In4NPAs2 (R3m), neutral P vacancy, 32-atom cell by DFT (r2SCAN) => density of states within about 0.4 eV of the Fermi level 0.124 states/eV per atom
HfSeTe (P3m1), neutral Se vacancy, 27-atom cell by rev-vdW-DF2 => density of states within about 0.4 eV of the Fermi level 0.414 states/eV per atom
Ge3C (P-3m1, No. 164), point defect Sb_Ge (next to 4 Ge), 1 in 24 by PBE+D3(BJ) => density of states within about 0.4 eV of the Fermi level 0.186 states/eV per atom
Pt2AgZn (P4/mmm) by DFT-PBE => density of states within about 0.4 eV of the Fermi level 0.372 states/eV per atom
tantalum vanadium nitride TaVN2 (P-6, No. 174) by DFT-PBE (remark: doubtful) => density of states within about 0.4 eV of the Fermi level 0.251 states/eV per atom
CsCl-type CaCd by DFT-PBE => density of states within about 0.4 eV of the Fermi level 0.690 states/eV per atom, Drude plasma energy (mean over directions) 6.037 eV, resistivity times mean free path, ρλ (mean over directions) 10.89 10⁻¹⁶ Ω m²
MnP-type palladium monogermanide (Pnma, No. 62) by r2SCAN+rVV10 => density of states within about 0.4 eV of the Fermi level 0.249 states/eV per atom
ordered Ta0.6Nb0.4C (C2/m, No. 12) by DFT-PBEsol => density of states within about 0.4 eV of the Fermi level 0.329 states/eV per atom
ordered Hf0.5Zr0.5Si (Pmc2_1, No. 26) by PW91 => density of states within about 0.4 eV of the Fermi level 0.290 states/eV per atom
Ta-Zn compound Ta4Zn5 (I4/mmm, No. 139) by WC => density of states within about 0.4 eV of the Fermi level 0.500 states/eV per atom
Pd3PtGe2Si2 (Pm, No. 6) by DFT-PBE => density of states within about 0.4 eV of the Fermi level 0.269 states/eV per atom
niobium tin sulfide NbSnS4 (P2/m, No. 10), neutral point defect S_i, 24-atom cell by r2SCAN+D3(BJ)-ATM => density of states within about 0.4 eV of the Fermi level 0.302 states/eV per atom
ordered W0.8Mo0.2Si2 (Fmmm, No. 69), point defect Re_W (site 1 of 2), 1 in 12 by DFT-PBEsol => density of states within about 0.4 eV of the Fermi level 0.135 states/eV per atom
TiSnS2Te2, 2D sheet by PW91 => density of states within about 0.4 eV of the Fermi level 0.359 states/eV per atom
rock-salt hafnium(IV) carbide (Fm-3m, No. 225), point defect Sc_Hf, 1 in 16 by DFT (LDA) => density of states within about 0.4 eV of the Fermi level 0.151 states/eV per atom
Ag-Au-Cu-Sn compound Ag4AuCuSn6 (R-3, No. 148) by LAK => density of states within about 0.4 eV of the Fermi level 0.350 states/eV per atom
ordered Si0.5Sn0.5 (Ama2, No. 40) by DFT-PBEsol => density of states within about 0.4 eV of the Fermi level 0.386 states/eV per atom
Pb3Si3N8 (C2, No. 5) by DFT-PBEsol => density of states within about 0.4 eV of the Fermi level 0.050 states/eV per atom
VSiC2 (P63mc), neutral C vacancy (next to 3 Si and 1 V), 32-atom cell by DFT-PBE => density of states within about 0.4 eV of the Fermi level 0.550 states/eV per atom
niobium tungsten molybdenum sulfide NbW2MoS8 (P3m1, No. 156), neutral point defect Vac_S (site 5 of 8), 36-atom cell by vdW-DF-cx => density of states within about 0.4 eV of the Fermi level 0.254 states/eV per atom
PdNiGe2 (Pmn21), (100) surface, 7.1 Å film by PBE+rVV10L => density of states within about 0.4 eV of the Fermi level 0.512 states/eV per atom
zirconium cobalt nickel silicide Zr2CoNiSi4 (Pm, No. 6) by DFT (LDA) => density of states within about 0.4 eV of the Fermi level 0.403 states/eV per atom
palladium ditelluride (C2/m, No. 12) by DFT-PBEsol => density of states within about 0.4 eV of the Fermi level 0.490 states/eV per atom, Drude plasma energy (mean over directions) 5.454 eV, resistivity times mean free path, ρλ (mean over directions) 13.43 10⁻¹⁶ Ω m²; vs observed: PdTe2 (P-3m1): plasma energy = 4.5 eV (in the basal plane, 10 K, infrared reflectivity)
magnesium mercury zinc oxide Mg2HgZnO4 (Pmmm, No. 47), point defect Sb_Mg (site 1 of 2), under +1% of biaxial strain in the (100) plane, 25% Sb by DFT (LDA) => density of states within about 0.4 eV of the Fermi level 0.101 states/eV per atom